DFT results

compound & symmetry & case & theory & remark & result & lab value \\
\hline
zinc-blende CdS & - & (110) facet, 10.5 Å film & PBE0@PBE & - & calculated VBM–CBM gap 3.10 eV & bulk CdS (sphalerite, F-43m): band gap 2.4 eV \\
TaInS$_2$ & P$\bar{6}$m2 & (11$\bar{2}$0) facet, 6.7 Å film & GGA-PBEsol & doubtful & electronic DOS in a window of about ±0.2 eV centered on the Fermi energy 0.360 states/eV per atom & - \\
AlGa$_3$As$_4$ & Pm$\bar{3}$m & - & GGA-PBE & - & a 5.376 Å & - \\
CdZn$_3$O$_4$ & P3m1 & neutral antisite zinc on the cadmium sublattice, 32-atom cell & PBE+D3(BJ) & - & calculated largest gap near E$_F$ 0.307 eV; calculated E$_{LUMO}$ − E$_{HOMO}$ 0.307 eV & CdZn3O4 (alloy, P63mc): band gap 2.46 eV (film, near-band-edge luminescence) \\
monoclinic KO3Cl & P21/m & (010) surface, 8.4 Å film & HSE06@PBE & - & EA 0.97 eV & - \\
Cd$_2$SeTe & P4/nmm & (100) facet, 6.3 Å film & r²SCAN & - & work function φ 4.91 eV & - \\
K$_3$P & P6$_3$/mmc & (0001) facet, 19.4 Å film & GGA-PBEsol & - & calculated VBM–CBM gap 0.42 eV & - \\
Ti$_5$Ga$_4$ & P6$_3$/mcm & hafnium-on-titanium substitution (14-fold site), 10% Hf & r²SCAN & - & electronic DOS in a window of about ±0.4 eV centered on the Fermi energy 0.970 states/eV per atom & - \\
CaZrCo4Si4 & C2/m & - & r²SCAN & doubtful: it includes the strain energy of another functional's geometry & formation energy from the elements -0.64 eV/atom & - \\
LiCu$_2$F$_5$ & Cmcm & (001) facet, 9.7 Å film & HSE06 & - & magnetic moment 0.25 Bohr magnetons per atom & - \\
FeNbO$_4$ & Cmmm & under +2% of biaxial strain in the (001) plane ({001} on the underlying tetragonal axes) & GGA-PBE & not the ground state; doubtful & electronic DOS in a window of about ±0.4 eV centered on the Fermi energy 0.300 states/eV per atom; spin polarisation in the vicinity of the Fermi level -19.09 % & - \\
hcp Ag & - & (0001) facet, 19.1 Å film & r²SCAN & - & work function φ 4.35 eV & Ag (fcc, Fm-3m): work function 4.31 eV (thermionic) \\
BaTa$_2$O$_6$ & Pbam & (100) facet, 9.1 Å film & LDA & - & ionization energy 6.15 eV & - \\
TaPtAl$_2$ & Pmc2$_1$ & (010) facet, 5.7 Å film & r²SCAN & - & electronic DOS in a window of about ±0.2 eV centered on the Fermi energy 0.995 states/eV per atom & - \\
Hf$_2$Nb$_3$CN$_4$ & Cm & - & GGA-PBEsol & - & electronic DOS in a window of about ±0.4 eV centered on the Fermi energy 0.352 states/eV per atom & - \\
Cu$_2$GeSe$_3$ & Cc & (010) facet, 17.9 Å film & LDA & - & EA 4.90 eV & - \\